First-principles data

compound & space group & case & functional & remark & result & measured \\
\hline
TiP-type HfAs & P63/mmc, hexagonal & +1% biaxial strain in the (0001) plane & DFT-r2SCAN & - & electronic density of states near the Fermi level (within about 0.2 eV) 0.297 states/eV per atom; E_strain 2.317 meV atom⁻¹; mean in-plane stress σ_∥ (positive = tensile) 1.857 GPa & - \\
rhombohedral Co1 O2 Pt1 & R-3m, rhombohedral & -2% uniaxial strain along [1-100] & DFT-PBEsol & - & electronic density of states near the Fermi level (within about 0.2 eV) 0.190 states/eV per atom; average Fermi velocity 5.952 10⁵ m/s; E_strain 3.565 meV atom⁻¹; σ (uniaxial, tension positive) -5.801 GPa & - \\
CoCu2In3 & P-3m1 & - & rVV10 & - & electronic density of states near the Fermi level (within about 0.2 eV) 0.422 states/eV per atom & - \\
body-centered cubic vanadium metal & - & +2% biaxial strain in the (111) plane, other dimensions held & DFT (LDA) & - & electronic density of states near the Fermi level (within about 0.2 eV) 1.885 states/eV per atom; average Fermi velocity 3.785 10⁵ m/s; E_strain 12.69 meV atom⁻¹; mean in-plane stress σ_∥ (positive = tensile) 7.577 GPa & - \\
monoclinic Ag2 Se1 Te2 & C2/m, monoclinic & -3% biaxial strain in the (001) plane & DFT-r2SCAN & - & electronic density of states near the Fermi level (within about 0.2 eV) 0.480 states/eV per atom; mean in-plane stress σ_∥ (positive = tensile) -1.603 GPa & - \\
hexagonal Ni2 Te1 & P63/mmc, hexagonal & - & DFT-r2SCAN & - & electronic density of states near the Fermi level (within about 0.2 eV) 0.753 states/eV per atom; G_H 29.40 GPa; Hill-averaged Young's modulus 81.73 GPa; elastic tensor component C11 165.7 GPa; elastic tensor component C12 136.1 GPa; elastic tensor component C13 92.28 GPa & - \\
monoclinic Rh1 Ti5 & C2/m, monoclinic & - & vdW-DF3-opt1 & - & electronic density of states near the Fermi level (within about 0.2 eV) 1.450 states/eV per atom & - \\
NbV3 & P4/nmm & on the lattice of HfV3 & MS1 & - & electronic density of states near the Fermi level (within about 0.2 eV) 1.645 states/eV per atom & - \\
trigonal Ni1 Rh2 Ru7 & P3m1, trigonal & -4.5% biaxial strain in the (0001) plane, other dimensions held & DFT-PBEsol & - & electronic density of states near the Fermi level (within about 0.2 eV) 0.874 states/eV per atom; E_strain 150.2 meV atom⁻¹; mean in-plane stress σ_∥ (positive = tensile) -46.28 GPa & - \\
tetragonal Co2 Lu1 Ni1 & P4/mmm, tetragonal & - & mTASK & - & electronic density of states near the Fermi level (within about 0.2 eV) 0.564 states/eV per atom; average Fermi velocity 3.414 10⁵ m/s; spin polarisation near the Fermi level -83.45 %; maximum site-projected spin moment 1.663 Bohr magnetons & - \\
VReSe3Te & Pm & -3% biaxial strain in the (001) plane, other dimensions held & r2SCAN+D3(BJ) & - & electronic density of states near the Fermi level (within about 0.2 eV) 0.305 states/eV per atom; E_strain 27.55 meV atom⁻¹; mean in-plane stress σ_∥ (positive = tensile) -7.292 GPa & - \\
rhombohedral Fe3 Ga1 Mg2 & R-3m, rhombohedral & - & TPSS & - & electronic density of states near the Fermi level (within about 0.2 eV) 0.889 states/eV per atom; spin polarisation near the Fermi level -49.11 %; maximum site-projected spin moment 2.289 Bohr magnetons & - \\
tetragonal Nb5 Se4 & I4/m, tetragonal & on the lattice of Hf5Se4 & DFT-PBEsol & - & electronic density of states near the Fermi level (within about 0.2 eV) 0.556 states/eV per atom; G_H 47.29 GPa; Hill-averaged Young's modulus 112.7 GPa; elastic tensor component C11 109.3 GPa; elastic tensor component C12 46.60 GPa; elastic tensor component C13 24.70 GPa & - \\
tetragonal Co1 Ni3 & I4/mmm, tetragonal & - & DFT-PBEsol & - & electronic density of states near the Fermi level (within about 0.2 eV) 1.281 states/eV per atom; average Fermi velocity 2.564 10⁵ m/s; spin polarisation near the Fermi level -74.57 %; maximum site-projected spin moment 1.691 Bohr magnetons; MCA energy (positive for easy-axis anisotropy) 0.034 meV atom⁻¹; uniaxial magnetocrystalline anisotropy constant K_u (positive for easy axis) 0.528 MJ/m³ & Co1 Ni3 (alloy, Fm-3m): ordered moment = 1.9 μB (for Co, neutron diffuse scattering) \\
Mo3Rh4Co & Cmm2 & - & DFT-PBEsol & - & electronic density of states near the Fermi level (within about 0.2 eV) 1.097 states/eV per atom; G_H 115.8 GPa; Hill-averaged Young's modulus 305.4 GPa; Poisson's ratio (Hill) 0.319; v_L (polycrystal) 6.179 km s⁻¹; polycrystalline shear wave velocity 3.185 km s⁻¹ & - \\
Ag8Pb & I4/mmm & - & DFT-PBEsol & doubtful: the k-mesh, or the interpolation on it, may be too coarse & electronic density of states near the Fermi level (within about 0.2 eV) 0.232 states/eV per atom & - \\